Simulation summary

compound, space group, case, experiment, functional, remark, result
hexagonal close-packed Ru, -, shear strain of +2.25% between the [0001] and [1-100] directions, -, MACE-MPA-0 (machine-learned potential), -, lowest zone-center optical phonon frequency (negative if imaginary) 175.0 cm-1
CaBa3, Pm-3m, -, -, DFT-PBEsol, -, relative energy E_rel (reference: P63/mmc structure) 1.20 meV/atom
MgZnSnGeO6, R3, -, -, RPBE, -, calculated smallest direct gap 2.737 eV
VTiZr2C4, Pmmm, uniaxial strain ∥ [100]: +2%, -, DFT-PBE, -, mean atomic volume 11.6 Å^3/atom
MnVN2Br2, P-6m2, +1.5% biaxial strain in the (0001) plane, -, DFT (LDA), -, total magnetic moment per atom 0.86 Bohr magnetons per atom
MgCo4Ge, P-6m2, under 15 GPa pressure, -, DFT-r2SCAN, -, calculated energy band gap 0.00 eV
WInN2, P63/mmc, -, -, SevenNet-l3i5 (machine-learned potential), -, mean atomic volume 11.5 Å^3/atom
CSi11, P3m1, -, -, GFN1-xTB (tight binding), -, DOS near EF (about ±0.4 eV) 0.090 states/eV per atom
stishovite (SiO2), -, under 9 GPa pressure, "SiO2 (P42/mnm) at ambient pressure: optical gap = 8.75 eV (single crystal, 290 K, optical absorption threshold)", PBE+D3(BJ), -, calculated smallest direct gap 5.538 eV
SiIn, Pm-3m, -, -, PW91, doubtful: it includes the strain energy of another functional's geometry, relative energy E_rel (reference: I-4m2 structure) 78.76 meV/atom
Ti2Cd2P3Cl3, C2/m, -, -, SevenNet-0+D3(BJ) (machine-learned potential), -, mean atomic volume 19.3 Å^3/atom
FeTeS, P21/c, "+2% uniaxial strain along [010], other dimensions held", -, DFT-PBE, -, average nearest-neighbor distance 2.394 Å; minimum first-shell coordination distance d_min of Te 2.477 Å; longest Te bond length in the first coordination shell 2.751 Å